Calculated properties

According to GGA-PBEsol, trigonal AlScSi₂ (P3̄m1, #164) has an enthalpy of formation of -0.39 eV atom⁻¹.
At the HSE06 level, Li2MnTeO6 (R3) (spins 120° spiral) shows a net magnetization of 0.00 μ_B/atom.
According to r²SCAN, L12 TiPt3 (Pm-3m) (+1% uniaxial strain along [001], other dimensions held) has an E_strained − E_unstrained of 1.645 meV atom⁻¹ and a uniaxial normal stress (compression negative) of 3.554 GPa.
At the PET-OMAD-S (machine-learned potential) level, triclinic AlInLi₂SSe₃ (P1, #1) shows a lowest optical-branch frequency at the BZ center (negative for an imaginary mode) of 66.82 cm^-1.
According to MACE-MPA-0 (machine-learned potential), tetragonal AlCo₂Zr (P4/mmm, #123) (P4/mmm order with 33% unlike pairs) has a mean atomic volume of 13.9 Å³/atom.
Experiment gives MnO2 (I4/m) a volume of 11.43 Å³/atom (diffraction). At the MACE-MPA-0 (machine-learned potential) level, alpha-MnO₂ (remark: not the ground state) shows a mean atomic volume of 12.1 Å³/atom.
At the MEAM (force field) level, orthorhombic CuPt (Cmmm, #65) shows an energy per atom referenced to the Pmmn structure of -4.36 meV atom⁻¹.
At the PET-OMat-S (machine-learned potential) level, orthorhombic Al₆CuNiRu₂ (Amm2, #38) shows a mean atomic volume of 13.6 Å³/atom.
According to GGA-PBEsol, orthorhombic CoIrMoRh (Pmmm, #47) has a lowest optical-branch frequency at the BZ center (negative for an imaginary mode) of 107.0 cm^-1.
According to EAM (force field), MoAu5 (P2/m) (-1.6% biaxial strain in the (001) plane) has a mean atomic volume of 17.0 Å³/atom.
At the PBEsol+DMFT level, tetragonal IrNi₃Pt₄ (I4/mmm, #139) shows a largest paramagnetic-state d-shell local moment at long times of 0.497 μ_B, a largest unscreened (instantaneous) d-shell local moment of 1.061 μ_B and a quasiparticle mass enhancement of 1.669.
At the PBE0 level, rhombohedral BiCs₃CuRb₂Sb (R3m, #160) (at 2 GPa) shows a calculated bandgap of 2.30 eV.
In experiments on unstrained Al2CdSe4 (I-4), the band gap is 3.08 eV (13 K, optical energy gap). At the GGA-PBEsol level, thiogallate-type Al₂CdSe₄ (+1.6% biaxial strain in the (001) plane) shows a calculated bandgap of 1.97 eV.
At the r2SCAN+rVV10 level, rhombohedral O₈PbSe₂Tl₂ (R3̄m, #166) shows an enthalpy of formation of -1.02 eV atom⁻¹.
At the GGA-PBEsol level, hexagonal AgCu₇ (P6̄m2, #187) (at 12 GPa) shows an electronic density of states near the Fermi level (within about 0.2 eV) of 0.311 states/eV per atom.
According to HSE06, monoclinic Hg₃Pd₄Ta₂ (C2/m, #12) has an electronic density of states near the Fermi level (within about 0.2 eV) of 0.331 states/eV per atom.
At the r²SCAN level, rhombohedral BiO₆SbSr₂ (R3̄, #148) shows a mean atomic volume of 14.8 Å³/atom.
According to MACE-MPA-0 (machine-learned potential), trigonal Co₃Ir₃Mo₄ (P3m1, #156) has a mean atomic volume of 13.9 Å³/atom.
According to HSE06, orthorhombic PbPt₆Ta (Amm2, #38) (+1% biaxial strain in the (100) plane) has an electronic density of states near the Fermi level (within about 0.4 eV) of 0.369 states/eV per atom.
According to BLYP, Pt6CuSb (P4/mmm) (P4/mmm order with 33% unlike pairs) has an electronic density of states near the Fermi level (within about 0.4 eV) of 0.735 states/eV per atom.
Experiment gives C30H15IN9 (P1) at ambient pressure a volume of 12.37 Å³/atom (298 K, diffraction). According to r2SCAN+D3(BJ), triclinic C₃₀H₁₅IN₉ (P1, #1) (at 1 GPa) (remark: doubtful: the cell isn't fully relaxed) has a mean atomic volume of 11.1 Å³/atom.
According to r²SCAN, Nb3Ru5Cu4 (Pmmm) has a bulk modulus K of 235 GPa.
At the GGA-PBEsol level, Na2MgH4 (I4/mmm) (remark: without LO-TO splitting) shows a highest phonon wavenumber at q = 0 (without LO–TO splitting) of 1491 cm^-1.
At the GGA-PBEsol level, tetragonal Fe₂Se₄Sr (I4/m, #87) (+2.4% biaxial strain in the (001) plane) shows an electronic density of states near the Fermi level (within about 0.2 eV) of 0.710 states/eV per atom, a spin polarisation near the Fermi level of -31.90 %, a largest on-site spin moment of 0.577 μ_B, an E_strained − E_unstrained of 5.673 meV atom⁻¹ and a direction-averaged in-plane stress σ_ip (positive for tension) of 1.782 GPa.
At the vdW-DF2 level, cubic IrNb₃ (Pm3̄n, #223) (+2.4% biaxial strain in the (111) plane) shows an electronic density of states near the Fermi level (within about 0.2 eV) of 0.760 states/eV per atom.
According to PET-MAD-S 1.6 (machine-learned potential), trigonal As₂Hf₃Sb₂Zr (P3̄m1, #164) (P-3m1 order with 20% unlike pairs) has a Voigt–Reuss–Hill shear modulus of 60.59 GPa, an aggregate Young's modulus Y (VRH) of 153.6 GPa, a highest Gamma-point phonon wavenumber of the calculated cell of 261.0 cm^-1, an energy relative to the ordered P3m1 structure of 0.257 meV atom⁻¹, a Hill-averaged Poisson ratio of 0.267 and a polycrystalline P-wave velocity of 4.433 km s⁻¹.
At the MACE-MPA-0 (machine-learned potential) level, PbHfN2O8 (P-3) (remark: without LO-TO splitting) shows a highest phonon wavenumber at q = 0 (without LO–TO splitting) of 961 cm^-1.
At the r²SCAN level, ZrPt7 (I4/mmm) shows a mean atomic volume of 15.9 Å³/atom.
According to PET-OMat-S (machine-learned potential), orthorhombic Co₄Nb₅Ni₂Ti (Imm2, #44) has an enthalpy of formation of -0.16 eV atom⁻¹.
According to HSE06+D3(BJ), monoclinic Nb₂S₅Se₃V₂ (Pm, #6) has a net magnetization of 0.30 μ_B/atom.
According to AM05, CH5NSe2 (Pc) (at 4 GPa) has a calculated bandgap of 0.68 eV.
According to PET-OMat-S (machine-learned potential), monoclinic CuNi₂Zr₂ (C2/c, #15) has a mean atomic volume of 15.5 Å³/atom.